Simulation summary

At the r2SCAN level, a Ga atom (bonded to 4 O; 2.37 Å from the defect) at interstitial H (charge +1; as a hydroxyl; nearest metals Ga at 2.4 Å, Ga at 2.6 Å, Zn at 2.6 Å, Zn at 2.9 Å and Ga at 3.0 Å) in low-density a-InGaZnO4 model with ρ = 5.53 g·cm⁻³ (remark: not checked against measurements; a learned potential made the glass; without the cell's charged background, about 0.2 eV higher per unit of positive charge; with the core hole its sign may differ) shows an initial-state Ga 1s core-level shift (CLS) from the mean Ga binding energy in the defect-free film of 0.46 eV and an initial-state ΔBE(Ga 1s) vs. the same atom without the defect of 0.48 eV.

According to DD-r2SCAN, Co on Si's site in diamond cubic Si [Fd-3m] (in its lowest form at each charge) has a relaxation volume in charge state -2 with the Fermi level at the valence band maximum of -2.5 Å^3, a defect relaxation volume in charge state -2 at EF = E_CBM of 3.0 Å^3, a dΔE_f/dε for (001) in-plane biaxial strain (positive in tension), q = -2, εF = 0 at the VBM of 19 meV/% and a linear coefficient of E_f(ε) for uniaxial stress in the [110] direction, ε > 0 in tension, charge state -2, εF at the VBM of 9 meV/%.

At the RPBE//rev-vdW-DF2 level, SiF on NiSi(111) with mixed Ni/Si termination (supercell area of 1.16 nm²) (remark: not checked against measurements; the surface itself rearranges; at best metastable in rev-vdW-DF2) shows an adsorbate formation energy, averaged over all adsorbates at 11.2/nm², with respect to HF(g), SiH4(g) and H2(g) of -0.80 eV.

At the r2SCAN ΔSCF on r2SCAN+rVV10 geometries level, a surface Al atom (bonded to 5 O; 0.7 Å below the adsorbate-free surface's top heavy atom) beside reacted SiF2 (split into Si (on O) and 2 × F (on Al)) on pristine α-Al2O3(0001) (surface coverage 0.73 nm⁻²) (remark: its lab check passed, but had no case like this; its calibration, in a metal, may not carry over; other products may be lower) shows an Al 2p3/2 core ionization energy (relative to the vacuum level of the surface with no adsorbate, calibrated using one experimental peak) of 78.77 eV.

According to LAK + Landauer transport, the CsCl-type RuAl(110) / MnP-type NiSi(010) junction (listed from the bottom up, matched at 9:4 surface cells, strained by up to 2%, each crystal's close-packed rows turned from the last one's by 9°) (remark: the same calculation in r2SCAN missed its lab check on sharp joins of pure metals; an idealized interface; may not be converged; a lower structure may exist) has a RA product of 2.32 fΩ m², a ⟨R⟩ for electrons incident from the bottom RuAl of 79.3 %, a mean reflection probability, electrons incident from upper NiSi of 49.1 % and a G/A (Landauer) of 0.2771 ×10¹⁵ S/m².

According to harmonic transition-state theory on RPBE//rev-vdW-DF2, the step in which adsorbed CH2CC and adsorbed O react to give adsorbed CHCC and adsorbed OH on Rh(211) has a log10 k_fwd (s⁻¹ per site, unit coverages) at 200 °C of -2.0, a log10 k_fwd (s⁻¹ per site, unit coverages) at 300 °C of 0.6, a log10 k_fwd (s⁻¹ per site, unit coverages) at 400 °C of 2.5 and a log10(k_rev/s⁻¹) at 300 °C, per site at unit coverages of 2.0.

At the HSE06 on r2SCAN+rVV10 geometries level, TiO2 (anatase, 24 f.u.) with 2 of the Ti sites occupied by Al and 1 of the O sites vacant (most stable configuration found, fully relaxed cell) (remark: the same calculation in r2SCAN+rVV10 missed its lab check; these methods wrongly put other TiO2 phases below rutile) shows a total energy with respect to the rutile phase of -94.6 meV per formula unit.

According to rev-vdW-DF2, Mn on Hf's site in free-standing monolayer 1T-HfSe2 (remark: not checked against measurements) has a formation energy when neutral (from α-Mn and hcp Hf) of 3.13 eV.

At the HSE06 on r2SCAN geometries level, a Ga atom (bonded to 4 O; 3.10 Å from the defect) at an O vacancy holding one H (charge +1; as H on metal; the missing O was bonded to 2 In and 1 Ga; nearest metals In at 1.9 Å, In at 2.1 Å, Ga at 2.6 Å, Ga at 3.1 Å and Ga at 3.3 Å) in a-In-Ga-O (cation ratio In:Ga = 2:1) (remark: such values missed their lab check; a learned potential made the glass) shows a gallium-71 quadrupolar coupling C_Q of 21.6 MHz.

According to RPBE//r2SCAN+rVV10, an inhibitor layer of FC6H4NH2 (bound by FC6H4NH2 → C6H5NF* + ½ H2) on bare (111) face of copper (surface cell area 1.48 nm²) (remark: r2SCAN+rVV10 missed its lab check on layers' densities and losses; the full layer is unfavourable at 200 °C and 100 Pa) has a differential adsorption reaction energy per molecule, 4.7 → 5.4 molecules/nm² (negative = exothermic) of 2.85 eV and a differential adsorption reaction energy per molecule, 5.4 → 6.1 molecules/nm² (negative = exothermic) of 8.12 eV.

According to rev-vdW-DF2 with HSE06 band edges, N incorporated on the As sublattice in AlAs (Δμi = 0 for all elements, relative to the elemental phases) (remark: not checked against measurements) has a defect formation enthalpy with the Fermi energy at midgap of -0.24 eV and a preferred defect charge q with the electron chemical potential at mid-gap of 0.00 e.

According to binary-encounter-Bethe (BEB) theory on Hartree-Fock orbitals with an ωB97M-V threshold, gaseous SnCl3(NiPr2) (name: trichloro(diisopropylamido)tin) (remark: not checked against measurements) has a total ionization cross section at an incident electron energy of 70 eV of 29.1 Å², a total ionization cross section at an incident electron energy of 100 eV of 28.3 Å², a total ionization cross section at an incident electron energy of 200 eV of 22.3 Å², a total ionization cross section at an incident electron energy of 500 eV of 13.0 Å² and a total ionization cross section at an incident electron energy of 1000 eV of 7.83 Å².

According to transition-state theory on optB88-vdW//r2SCAN+rVV10, bis(cyclopentadienyl)dihydridomolybdenum adsorbed on β-Si3N4(0001) with 6.0 × 10¹⁴ cm⁻² OH and 6.0 × 10¹⁴ cm⁻² NH (surface cell area 1.50 nm²) (remark: not checked against measurements; the slab has a lower form) has an Arrhenius Ea for molecular desorption at 250 °C of 0.83 eV, a log10 of the rate coefficient for molecular desorption in s⁻¹ at 150 °C of 7.3, a log10 of the rate coefficient for molecular desorption in s⁻¹ at 250 °C of 9.2, a log10 of the rate coefficient for molecular desorption in s⁻¹ at 350 °C of 10.5 and a log10 of the rate coefficient for molecular desorption in s⁻¹ at 450 °C of 11.4.

According to HSE06 + transition-state theory with a kT/h prefactor, an undercoordinated Si atom with three C neighbours near the interface of 4H-SiC/SiO2 on the polar faces of the 4H-SiC (0.8 Å into the 4H-SiC from interface 1, the Si face, (0001), of 4H-SiC against SiO2, total charge 0, reaction: Si• + NH3 → Si-NH2 + H) (remark: one path at one site in one model; an end point may not be fully relaxed; more than one step, with one saddle converged; not checked against measurements) has a log10 k_−1 (k_−1 in s⁻¹, reverse step, ZPE-corrected) at 125 °C of 8.2 and a log10 k_−1 (k_−1 in s⁻¹, reverse step, ZPE-corrected) at 400 °C of 10.3.

At the RPBE level, D022 NbPd3 shows a lattice parameter a of 3.958 angstrom and a c of 8.135 angstrom. As measured, it has a = 3.895, c = 7.913 Å (diffraction).

At the LAK ΔSCF on r2SCAN geometries level, an In atom (neighbours O at 2.15, 2.16, 2.17, 2.30 and 2.31 Å; H at 1.85 Å; nearest metal Ga at 3.12 Å; 1.85 Å from the defect) at an O vacancy holding two H (charge 0; as two H on metals; the missing O was bonded to 4 In; nearest metals In at 2.1 Å, In at 2.2 Å, In at 2.6 Å, In at 2.6 Å and In at 3.3 Å) in a-InGaZnO (In:Ga:Zn = 4:2:3) (remark: not checked against measurements; a learned potential made the glass) shows an In 3d binding energy relative to the average for indium in the defect-free film of 0.08 eV.

At the r2SCAN level, Ni2Ga [P63/mmc] (r2SCAN structure) (remark: the lattice has imaginary phonons at 295 K in one or more functionals) shows a Fermi velocity averaged over the Fermi surface of 5.03 ×10⁵ m/s.

At the ωB97X-D3(BJ) level, gaseous MoCl4(PMe3)2 (name: tetrachlorobis(trimethylphosphine)molybdenum) shows a shortest distance from the central molybdenum atom to a ligand chlorine atom of 2.327 angstrom, a maximum centre-to-ligand Mo–Cl distance of 2.340 angstrom, a Mo–P distance (center to ligand) of 2.511 angstrom, a smallest chlorine–molybdenum–chlorine angle of 90 °, a widest angle at molybdenum between two Mo–Cl bonds of 179 ° and a narrowest Cl–Mo–P angle of 86 °.

At the r2SCAN+rVV10 level, HCl/Ge(100) at a coverage of 1.6 HCl per nm², starting from the clean p(2×2) buckled-dimer surface (1.28 nm² supercell) (remark: this method missed its lab check on level shifts) shows an energy of the slab's highest occupied electronic state, with the vacuum level at zero of -5.53 eV and a conduction band minimum of the slab relative to vacuum of -4.79 eV.

At the HSE06 level, Pca2₁ ZrO2 with Sc on 12.5% and Ta on 12.5% of the cation sites (fully relaxed (zero stress), one Zr24Sc4Ta4O64 SQS realization, single ferroelectric domain, Voigt axes 1 ∥ long lattice vector and 3 ∥ P counted from fluorite) (remark: not checked against measurements) shows a piezoelectric coefficient e33 of -1.51 C m⁻², a piezoelectric coefficient e31 of -2.56 C m⁻², a piezoelectric coefficient e32 of -1.89 C m⁻², a piezoelectric coefficient e15 of -0.45 C m⁻² and a piezoelectric coefficient e24 of 0.59 C m⁻².

According to RPBE//rev-vdW-DF2, the reaction CH3CH(CH3)CHC(CH3)CH3* → CH3C(CH3)CHC(CH3)CH3* + H* on Ru(10-11) has a transition-state level on the energy profile, with the gas-phase reactant as zero of 0.78 eV.

At the scalar-relativistic ωB97M-V level, the Be + Ru system (two neutral atoms in free space) (lowest electronic state found, relative to the separated-atom limit) (remark: not checked against measurements) shows an interatomic potential at 0.125 Å of 8158.0 eV, an interatomic potential at 0.15 Å of 5899.5 eV, an interatomic potential at 0.2 Å of 3461.0 eV, an interatomic potential at 0.25 Å of 2244.5 eV, an interatomic potential at 0.3 Å of 1509.9 eV and an interatomic potential at 0.35 Å of 1034.5 eV.

According to PBEsol, antipolar o-Hf0.5Zr0.5O2 (Pbca) with 18.8% Sc cation substitution compensated by 4.69% vacancies on the O sublattice (stress-free, Hf13Zr13Sc6O61 SQS supercell, one configuration) (remark: not checked against measurements) has a shortest lattice parameter of the pseudocubic cell of 5.040 angstrom, an intermediate-length cell edge in the pseudocubic setting of 5.076 angstrom and a longest edge of the pseudocubic cell of 5.153 angstrom.

According to PBEsol, the Σ35 (513)[11-2] symmetric tilt grain boundary in CsCl-type RuAl (remark: not checked against measurements) has a grain boundary formation energy of 1.790 J/m².

At the r2SCAN+rVV10 level, Pt-site vacancy in a freestanding monolayer of the 1T polytype of PtS2 (remark: an unsure charge correction; such values missed their lab check) shows a trap level Et − Ev (-1/-2) of 2.63 eV, a trap depth Ec − Et (-1/-2) of -0.57 eV and a (-1/-2) charge transition level relative to the vacuum level of -4.05 eV.

At the HSE06 level, H_i near the a-Al2O3/a-In3GaZn2O8 interface (amorphous Al2O3 layer, 3.2 Å away from interface 1, bonded to 1 oxygen when the charge is +1 and to 3 aluminum when it is -1) (remark: one site in one model; one charge is only metastable; this method missed its lab check) shows a thermodynamic charge-state transition energy (+1/-1) measured from the valence band top of amorphous Al2O3 of 3.79 eV and a thermodynamic transition level (+1/-1), energy below the conduction band minimum of amorphous Al2O3 of 1.64 eV.

According to LAK on r2SCAN geometries, an O atom (bonded to 1 In, 2 Ga and 1 Zn at 1.84 to 2.18 Å) in amorphous In-Ga-Zn oxide (In:Ga:Zn = 2:1:3) (defect-free, quenched sample 2) (remark: such values missed their lab check; a learned potential made the glass) has a ¹⁷O QCC (C_Q) of 2.37 MHz.

According to ωB97M-V//ωB97X-D3(BJ), the gas-phase dissociative electron attachment e⁻ + LaCl3(NHMe2) → LaCl2(NHMe2) + Cl⁻ (remark: not checked against measurements) has a reaction threshold energy from thermochemistry at 0 K of 2.17 eV.

According to RPBE//rev-vdW-DF2, the H-transfer step from adsorbed C2H2 to the Mo(321) surface, C2H2* → CHC* + H* has a forward activation barrier from the adsorbed reactant of 0.89 eV and a transition-state level on the energy profile, with the gas-phase reactant as zero of -2.27 eV.

According to transition-state theory on HSE06//r2SCAN+rVV10 with r2SCAN+rVV10's prefactor, a single Rh atom adsorbed on clean GaAs(110) (remark: the same calculation in r2SCAN+rVV10 missed its lab check on barriers; it lies within the top layers, so is no ordinary adatom) has a per-path rate constant for hopping in the lowest-barrier direction at 25 °C of 0.16 s⁻¹, a per-path rate constant for hopping in the lowest-barrier direction at 100 °C of 68 s⁻¹, a per-path rate constant for hopping in the lowest-barrier direction at 250 °C of 69000 s⁻¹ and a per-path rate constant for hopping in the lowest-barrier direction at 400 °C of 3.2e+06 s⁻¹.

At the ωB97X-D3(BJ) level, the transition state of the gas-phase abstraction Mo(PhEt)2 + H → Mo(cyclo[C(CH2CH2)CHCHCHCHCH])(PhEt) + H2 (doublet path; PhEt: ethylbenzene) shows a magnitude of the imaginary wavenumber of 1348 1/cm, a Σq_Hirshfeld (atoms of reactant 1) of 0.03 e and an α minus β electron population on the first reactant's atoms of 0.62.

According to transition-state theory with Eckart tunneling on ωB97M-V//ωB97X-D3(BJ), the gas-phase reaction MoO2Br2 + Si(OSiH3)3 → MoO2Br + SiBr(OSiH3)3 (second reactant: a molecular model of an E′ centre, which is a threefold Si with an unpaired electron; surface modeled: silica) (remark: not checked against measurements; the pair has a much lower bound form, so the molecule may stay on the site instead; part of the path wasn't followed, so the barrier may be higher; overstated, as the saddle lies below the reactants; another path may be far faster) has a log10 of the fraction of collisions leading to reaction at 100 °C (high-pressure limit) of -6.1, a log10 of the fraction of collisions leading to reaction at 200 °C (high-pressure limit) of -6.3, a log10 of the fraction of collisions leading to reaction at 300 °C (high-pressure limit) of -6.4 and a log10 of the fraction of collisions leading to reaction at 400 °C (high-pressure limit) of -6.4.